Within DFT-PBE, NbCoSn [I-4m2, No. 119] (-1.5% biaxial strain in the (001) plane) is found to have a calculated widest band gap in the vicinity of the Fermi level of 0.922 eV and a calculated electronic gap between occupied and empty levels of 0.922 eV. Zn substituting for Al in YAlO3 [R32] (1 in 8) was studied in DFT-PBE, where its calculated widest band gap in the vicinity of the Fermi level equals 4.061 eV and its calculated electronic gap between occupied and empty levels equals 0.000 eV. Experimentally, undoped Al2Se3 (α, monoclinic, Cc) has a band gap of 3.1 eV. Sb substituting for Se (site 1 of 3) in Al2Se3 [Cc] (16.7% Sb) was studied in HSE03 (remark: doubtful: a missing or small moment may come from starting with too little spin, or none), where its calculated widest band gap in the vicinity of the Fermi level equals 0.535 eV, its calculated electronic gap between occupied and empty levels equals 0.000 eV, its total magnetic moment per cell equals 0.000 μB and its largest on-site spin moment equals 0.000 μB. When BaGa4Se7 (Pc) is measured, the band gap is 2.64 eV. BaGa4Se7 (BGSe) [Pc, No. 7] was studied in DFT-PBEsol, where its calculated widest band gap in the vicinity of the Fermi level equals 1.555 eV and its calculated electronic gap between occupied and empty levels equals 1.555 eV. Within B3LYP, Al substituting for Mg (site 2 of 3) in Mg6ZnS7 [R-3m] (5.56% Al) (remark: doubtful) is found to have a calculated widest band gap in the vicinity of the Fermi level of 2.502 eV, a total magnetic moment per cell of 0.499 μB and a largest on-site spin moment of 0.049 μB. Within DFT-HSE06, the point defect Cd_Na in NaIO2F2 [Cmcm, No. 63] (1 out of 4) (remark: doubtful: a missing or small moment may come from starting with too little spin, or none) is found to have a calculated widest band gap in the vicinity of the Fermi level of 3.819 eV, a calculated electronic gap between occupied and empty levels of 0.000 eV, a total magnetic moment per cell of 0.000 μB and a largest on-site spin moment of 0.000 μB. Mg2Hf3O8 [P6_3mc, No. 186] was studied in DFT (LDA), where its calculated widest band gap in the vicinity of the Fermi level equals 4.370 eV and its calculated electronic gap between occupied and empty levels equals 4.370 eV. When unstrained MoTe2 (2H, P63/mmc) is measured, the band gap is 1.0 eV. Within r2SCAN+rVV10, 2H-molybdenum ditelluride (+1% biaxial strain in the (0001) plane) is found to have a calculated widest band gap in the vicinity of the Fermi level of 0.759 eV and a calculated electronic gap between occupied and empty levels of 0.759 eV. Within DFT-PBEsol, Mg substituting for Zn (site 1 of 2) in CdZn2Se3 [P63mc] (1 in 12) is found to have a calculated widest band gap in the vicinity of the Fermi level of 0.838 eV and a calculated electronic gap between occupied and empty levels of 0.838 eV. Within PBEsol0, the point defect I_Cl^× in Cs2ClI [R-3m, No. 166] (periodic cell with 28 atoms) is found to have a calculated widest band gap in the vicinity of the Fermi level of 5.906 eV and a calculated electronic gap between occupied and empty levels of 5.906 eV. The point defect P_O (site 1 of 2) in HfThSi2O8 [I-4m2, No. 119] (1 out of 24) was studied in HSEsol (remark: doubtful), where its calculated widest band gap in the vicinity of the Fermi level equals 1.854 eV. Within DFT (LDA), Si substituting for As (site 1 of 3) in B4As3Sb [Cm] (8.33% Si) is found to have a calculated widest band gap in the vicinity of the Fermi level of 0.784 eV and a calculated electronic gap between occupied and empty levels of 0.000 eV.